DFT results

Calculations on Ti₂HfO₆ (space group Fddd) with r²SCAN yield a net magnetization of 0.0 μ_B/atom.
Calculations on AlFeRh₂ (space group P4/mmm) with r²SCAN yield a net magnetization of 0.0 μ_B/atom.
With r²SCAN, we obtain for Fe5Si3 (space group P4/mmm) a volume per atom of 11 Å^3/atom. When Fe5Si3 (P63/mcm) is measured, the volume is 11.58 Å³/atom (diffraction).
With r2SCAN+rVV10, we obtain for Bi₂TaTi (space group P4/nmm) a volume per atom of 24 Å^3/atom.
With HSE06, we obtain for Cr₂MoK₃H₁₂ (space group C2/m) a calculated band gap of 2.6 eV.
Calculations on ZrHf₂FeN₅ (space group C2/m) with r²SCAN yield an E_f of -1.4 eV/atom.
With r2SCAN+rVV10, we obtain for CuZnSiPSe2 (space group I-42d) a net magnetization of 0.0 μ_B/atom.
With r²SCAN, we obtain for NbCu₃BaO₅ (space group P1) an E_f of -2.0 eV/atom.
With r²SCAN, we obtain for Co₆CrTi₃Si₂ (space group P3m1) a K0 of 180 GPa.
Calculations on Ir₂RuO₆ (space group P4₂/mnm) (double counting: following, bands: pbesol, kelvin: 600) with PBEsol+DMFT at 600 K yield a DMFT magnetic-ion character of the band-edge states (lesser of the two edge values, 0 if there is no gap or a broad band defines it) of 0.00 %.
Calculations on NaBO₂ (space group R3̄c) with the RPA on the volume (on PBEsol's orbitals) yield a V_RPA of 10.85 Å^3/atom. Measurements on NaBO2 (R-3c) find a volume of 11.08 Å³/atom (diffraction).
Calculations on TiLa₂O₅ (space group P2₁/c) with r2SCAN+U yield a ρ_calc of 6.48 g/cc. Experiment gives TiLa2O5 (Pnma) a density of 5500 kg/m³.
With G0W0 with spin-orbit coupling, we obtain for gamma-In₂Se₃ a calculated band gap of 2.2 eV. Experiment gives it a band gap of 2.0 eV (γ, approximate).
Calculations on RuFe₂Mn (space group P4/mmm) with r²SCAN yield a ρ_calc of 8.74 g/cc, an energy relative to the most stable decomposition products of 66 meV/atom, a cohesive energy per atom of 4.71 eV/atom and a density of states at the Fermi level of 0.64 per eV per atom.
Calculations on Cu11V4O16 (space group P-4m2) (double counting: following, bands: pbesol, kelvin: 600) with PBEsol+DMFT at 600 K yield a DMFT magnetic-ion character of the band-edge states (lesser of the two edge values, 0 if there is no gap or a broad band defines it) of 0.00 % and a DMFT quasiparticle weight Z of 1.
With r²SCAN, we obtain for Li3O (space group R-3) a ρ_calc of 1.03 g/cc, an energy relative to the most stable decomposition products of 100 meV/atom, a cohesive energy per atom of 3.28 eV/atom and a density of states at the Fermi level of 0.09 per eV per atom.
Calculations on Zr₃O₇ (space group P2₁/m) with r2SCAN+rVV10 yield a net magnetization of 0.0 μ_B/atom.
With r²SCAN, we obtain for V2CuSn (space group C2/m) a largest local moment of 1.87 μ_B, a μ0M of 0.00 T and an absolute spin polarisation at the Fermi level of 0.00 %.
Calculations on UAgO₄ (space group Cmmm) with HSE06 yield a calculated band gap of 1.4 eV.
Calculations on La2CuMnO5 (space group P-6m2) with r2SCAN+U (remark: the magnetic order is undecided) yield a net magnetization of 0.4 μ_B/atom.
Calculations on the (101̄4) As₇Te₇Cl₆F surface (space group R3) with r2SCAN+rVV10 (remark: perhaps lowered by a distortion) yield a surface energy γ of 0.3 J/m2.
Calculations on CoRuO3 (space group Pmn21) with r2SCAN+U yield a largest local moment of 2.44 μ_B, a μ0M of 0.00 T and an absolute spin polarisation at the Fermi level of 0.00 %.
With r2SCAN+rVV10, we obtain for AgGaNb2S5 (space group C2) a net magnetization of 0.0 μ_B/atom.
With r²SCAN, we obtain for VCuN₂ (space group Pna2₁) a net magnetization of 0.0 μ_B/atom.